{"formula": "rhombohedral lanthanum aluminium oxide", "xc": "r²SCAN", "V/N [Å³/atom]": 10.9, "expt.": "volume = 11.05 Å³/atom (diffraction)"}
{"formula": "lithium fluoride", "case": "at 15 GPa", "xc": "PBE", "V/N [Å³/atom]": 7.2, "expt.": "LiF (Fm-3m) at ambient pressure: volume = 8.17 Å³/atom (diffraction)"}
{"formula": "cadmium(II) telluride", "case": "+1.2% biaxial strain in the (001) plane", "xc": "MACE-MPA-0 (machine-learned potential)", "V/N [Å³/atom]": 37.1, "expt.": "unstrained CdTe (F-43m): volume = 34.01 Å³/atom (diffraction)"}
{"formula": "beta1-Cu3Al", "sg": "Fm-3m", "xc": "PBEsol", "V/N [Å³/atom]": 12.0}
{"formula": "kotulskite (palladium monotelluride)", "xc": "PBEsol", "V/N [Å³/atom]": 21.0, "expt.": "volume = 21.17 Å³/atom (diffraction)"}
{"formula": "boron nitride", "sg": "P-6m2", "xc": "GFN1-xTB (tight binding)", "V/N [Å³/atom]": 9.3, "expt.": "BN (F-43m): volume = 5.91 Å³/atom (diffraction)"}
{"formula": "InW3", "sg": "Fm-3m", "xc": "PBEsol", "V/N [Å³/atom]": 16.6}
{"formula": "B3 aluminum monophosphide", "case": "-2% biaxial strain in the (001) plane", "xc": "PBE", "V/N [Å³/atom]": 20.4}
{"formula": "marcasite-type osmium diphosphide", "sg": "Pnnm", "xc": "PBE", "V/N [Å³/atom]": 14.9, "expt.": "volume = 14.64 Å³/atom (diffraction)"}
{"formula": "magnesium carbodiimide", "sg": "R-3m", "xc": "LDA", "V/N [Å³/atom]": 10.4}
{"formula": "L12 NaPb3", "xc": "PBE+D3(BJ)", "V/N [Å³/atom]": 28.5, "expt.": "volume = 28.93 Å³/atom (diffraction)"}
{"formula": "cubic BAs", "sg": "F-43m", "case": "+1.5% biaxial strain in the (001) plane", "xc": "PBEsol", "V/N [Å³/atom]": 13.9, "expt.": "unstrained BAs (F-43m): volume = 13.63 Å³/atom (diffraction)"}
{"formula": "TiNbCN", "sg": "P3m1", "xc": "PBEsol", "V/N [Å³/atom]": 10.5}
{"formula": "Ni3Sn2Te2", "sg": "R-3m", "xc": "PET-MAD-S 1.6 (machine-learned potential)", "V/N [Å³/atom]": 19.4}
{"formula": "Al3NAs2", "sg": "I-4m2", "xc": "PBE", "V/N [Å³/atom]": 18.2}
{"formula": "magnesite (MgCO3)", "sg": "R-3c", "xc": "PBEsol", "V/N [Å³/atom]": 9.3, "expt.": "volume = 9.32 Å³/atom (diffraction)"}